Computed values

- Sr₂ThLi₂Te₅ (C2/m, no. 12): PBEsol (remark: doubtful) mean electronic relative permittivity 7.747, long-wavelength refractive index (mean over directions) 2.783
- Sc5AlN6 (Pmmm): PBEsol formation energy -1.92 eV per atom
- TiMo₇ (P4/mmm, no. 123), -3% biaxial strain in (001), no Poisson relaxation: WC density of states within about 0.2 eV of the Fermi level 0.486 states/eV per atom
- RbTaF₆ (Fm-3m, no. 225), under uniaxial strain of +2% in the [001] direction, other dimensions fixed: HISS theoretical smallest direct gap 9.871 eV
- ceria (CeO₂): r2SCAN static dielectric constant 28.5 [observed: static permittivity 26 (bulk)]
- YZr₅Al₄ (P4/mmm, no. 123): PET-OMat-S (machine-learned potential) volume 20.8 Å³ per atom
- α′-Ag₃In, [001]–[110] shear strain: +2.25%: HSE06 (remark: without LO-TO splitting) highest zone-center phonon frequency 146 cm⁻¹
- Ba₂Ag (P-3m1, no. 164): LDA theoretical band gap 0.00 eV
- SrO₂ (C2/c, no. 15), 7.5 GPa: PBEsol longest distance from O to its first shell of neighbours 1.476 Å, change in volume -14.04 %
- YTaO₄ (P4/nbm, no. 125): HSE06 volume 12.1 Å³ per atom [observed: YTaO4 (P2/c): volume 12.21 Å³/atom (diffraction)]
- K₂LiSb (F-43m, no. 216): MACE-MPA-0+D3(BJ) (machine-learned potential) (remark: without LO-TO splitting) highest zone-center phonon frequency 234 cm⁻¹
- A15 Nb₃Au, biaxially strained by -1.5% in the (111) plane: PBEsol lowest optical phonon at the zone centre (negative if imaginary) 83.39 cm⁻¹
- Ba₂CuS₃ (Immm, no. 71): r2SCAN volume 26.9 Å³ per atom
- ZnO, biaxially strained by +1.2% in the (10-10) plane: PBEsol (remark: without LO-TO splitting) highest zone-center phonon frequency 524 cm⁻¹ [observed: ZnO (P63mc): highest zone-centre phonon 552 cm⁻¹ (the silent B1 mode, at 10 K, by inelastic neutron scattering, on a single crystal)]
- CdZn₄SSe₄ (I-4m2, no. 119): r2SCAN+rVV10 mean electron effective mass 0.13 electron masses
- GeClI (Pnma, no. 62): GLLB-SC theoretical band gap 3.87 eV
- ilmenite-type MgGeO3 (R-3), -3% uniaxial strain along [0001]: PBEsol static dielectric constant 10.6 [observed: unstrained MgGeO3 (Pbca): static permittivity 6.8 (polycrystal, microwave dielectric measurement)]
- Sr₂CaIn₃Bi₆ (C2/m, no. 12): r2SCAN density of states within about 0.4 eV of the Fermi level 0.426 states/eV per atom
- Ti₄Cd (Fmmm, no. 69): LDA (VWN) density of states within about 0.4 eV of the Fermi level 1.211 states/eV per atom
- Mg₅Se₂Te₃ (I-4m2, no. 119): rMS-RPBEl mean electron effective mass 0.21 electron masses
- CdHfO₃ (Cmcm, no. 63): HSE06 (remark: without LO-TO splitting) highest zone-center phonon frequency 695 cm⁻¹
- Ti₃TaIn₂ (P4/mmm, no. 123): MACE-MPA-0 (machine-learned potential) bulk modulus 108 GPa
- Sc₃In₃GaN₇ (R3m, no. 160): PBEsol bulk modulus 198 GPa
- Ba3Ca2SnS6 (C2): PBEsol formation energy -1.85 eV per atom